Simulation summary

Task: estimate the r2SCAN result for monoclinic Sn₂Ta₂O₇ [P2₁, No. 4].
Answer: volume 13.9 Å³ per atom
Experimentally, Sn2Ta2O7 (Fd-3m) has a volume of 13.08 Å³/atom (diffraction).

Task: estimate the r2SCAN result for the (100) surface of tetragonal ordered Al₂CSe₀.₅S₀.₅ [I4̄, No. 82].
Answer: surface energy 1.87 J/m²